First-principles data

Mn5Si3-type pentatitanium trisilicide | r2SCAN | V/N 15.3 Å³/atom [lab value: volume = 15.57 Å³/atom (diffraction)]